When InP (F-43m) is measured, a = 5.87 Å (cubic, single crystal) and the density is 4787 kg/m³ (cubic -43m).
Q: What does DFT (PBE) give for zinc-blende indium phosphide?
A: The lattice parameter a is 5.965 Å, the mass per unit volume is 4.563 g/cm³, the average nearest-neighbor distance ⟨d<sub>NN</sub>⟩ is 2.583 Å, the shortest bond length from P to its first coordination sphere is 2.583 Å and the maximum first-shell bond length around phosphorus is 2.583 Å.

Q: What does DFT (PBE) give for TaSbSe<sub>5</sub> (space group Cmmm) (under an applied pressure of 20 GPa)?
A: The mean atomic volume is 24.7 Å³ per atom.

Q: What does DFT (PBE) give for In<sub>4</sub>GaP<sub>4</sub>As (space group Cm) (-1% (001) biaxial strain)?
A: The average electron effective mass is 0.05 m_e.

In experiments on Ta2Ni (I4/mcm), a = 6.197, c = 4.86 Å (diffraction).
Q: What does DFT (PBEsol) give for CuAl2-type Ta<sub>2</sub>Ni?
A: The lattice parameter a is 6.162 Å, the cell parameter along the c axis is 4.806 Å, the mass per unit volume is 15.31 g/cm³ and the average nearest-neighbor distance ⟨d<sub>NN</sub>⟩ is 2.542 Å.

Q: What does PET-MAD-S 1.6+D3(BJ) (machine-learned potential) give for Hf<sub>2</sub>ZrTiO<sub>8</sub> (space group C222) (+1.5% biaxial (001) strain at constant perpendicular cell length)?
A: The E<sub>strain</sub> is 7.002 meV atom⁻¹ and the average of the two in-plane principal stresses (tension taken as positive) is 5.451 GPa.

Experimentally, InTe (I4/mcm) has a Debye temperature of 169 K (single crystal, calorimetric, T^3 term of the specific heat).
Task: estimate the DFT (PBE) result for indium monotelluride (space group P6<sub>3</sub>/mmc).
Answer: elastic Debye temperature θ<sub>D</sub> 191.3 K

Q: What does SevenNet-l3i5 (machine-learned potential) give for Mn<sub>3</sub>Ga (space group Pm-3n) (remark: not the ground state)?
A: The E<sub>form</sub> is -0.14 eV/atom.

Task: estimate the MACE-MPA-0 (machine-learned potential) result for HfZrCoP (space group P2<sub>1</sub>/m).
Answer: incompressibility 141 GPa

Q: What does vdW-DF give for In<sub>5</sub>AlP<sub>6</sub> (space group P-4m2) (under an applied pressure of 1.5 GPa) (remark: doubtful: the result may owe much to the strain of another method's geometry)?
A: The average electron effective mass is 0.11 m_e.

Q: What does MACE-MPA-0+D3(BJ) (machine-learned potential) give for AlGa3Sb4 (space group P-43m) (-3.6% biaxial strain in the (110) plane, other dimensions held)?
A: The E<sub>strain</sub> is 33.77 meV atom⁻¹ and the average of the two in-plane principal stresses (tension taken as positive) is -5.645 GPa.

Task: estimate the MACE-MPA-0 (machine-learned potential) result for Ag<sub>2</sub>AuSn (space group Pm).
Answer: isotropic shear modulus μ (Hill approximation) 15.22 GPa, E<sub>VRH</sub> 42.64 GPa, VRH Poisson's ratio 0.401, speed of sound (longitudinal, polycrystalline) 2.856 km/s, transverse wave speed c<sub>T</sub> in a polycrystalline solid 1.161 km/s and elastic Debye temperature θ<sub>D</sub> 145.3 K

Q: What does PET-MAD-S 1.6 (machine-learned potential) give for Cu2CdWO4 (space group I4mm)?
A: The mean atomic volume is 16.9 Å³ per atom.

Task: estimate the DFT (PBEsol) result for L12 FeNi<sub>3</sub> (space group Pm-3m).
Answer: lowest zone-center optical phonon frequency (negative if imaginary) 208.9 cm-1

Q: What does DFT (PBEsol) give for InGa<sub>3</sub>N<sub>3</sub>As (space group P3m1) (-1.2% [0001] uniaxial strain)?
A: The average strain perpendicular to the loading direction is 0.352 %.

In experiments on unstrained HfAl3 (I4/mmm), the band gap is 0 eV (metallic, no gap).
Task: estimate the DFT (PBE) result for D023 hafnium trialuminide (-2% [001] uniaxial strain).
Answer: calculated band gap 0.00 eV

Q: What does GW (G0W0 from PBE) give for RbCaInP2 (space group P-4m2) (+2.4% biaxial strain in the (001) plane, other dimensions held)?
A: The calculated band gap is 1.43 eV.

Task: estimate the MEAM (force field) result for PdNi (space group P-3m1) (-1% (0001) biaxial strain).
Answer: mean atomic volume 13.0 Å³ per atom

Q: What does DFT (PBEsol) give for YZrNi<sub>4</sub> (space group F-43m) (under an applied pressure of 15 GPa)?
A: The lattice parameter a is 6.786 Å, the mass per unit volume is 8.817 g/cm³, the average nearest-neighbor distance ⟨d<sub>NN</sub>⟩ is 2.535 Å and the average distance from the Ni site to its 6 nearest neighbors is 2.399 Å.

Q: What does DFT (PBE) give for SnSi<sub>3</sub>O<sub>8</sub> (space group R3m)?
A: The E<sub>form</sub> is -2.14 eV/atom.

Task: estimate the DFT (PBEsol) result for β-gallium(III) selenide (-2.25% biaxial (001) strain at constant perpendicular cell length).
Answer: E<sub>strain</sub> 7.860 meV atom⁻¹ and average of the two in-plane principal stresses (tension taken as positive) -2.239 GPa

Experimentally, unstrained CaF2 (Fm-3m) has a volume of 13.59 Å³/atom (298 K, diffraction).
Task: estimate the PET-OMat-S+D3(BJ) (machine-learned potential) result for CaF2 (space group Fm-3m) (-2.4% biaxial strain in the (001) plane).
Answer: mean atomic volume 13.2 Å³ per atom

Q: What does DFT (PBE) give for Ni<sub>2</sub>H (space group R-3m) (+0.5% [0001] uniaxial strain)?
A: The mean atomic volume is 7.9 Å³ per atom.

Q: What does PBE0 give for neodymium oxybromide (space group Cmme) (+0.75% [100] uniaxial strain)?
A: The calculated band gap is 5.25 eV.

Q: What does rev-vdW-DF2 give for trigonal selenium (space group P3<sub>2</sub>21)?
A: The structural energy difference relative to the P21/c form is -64.22 meV atom⁻¹.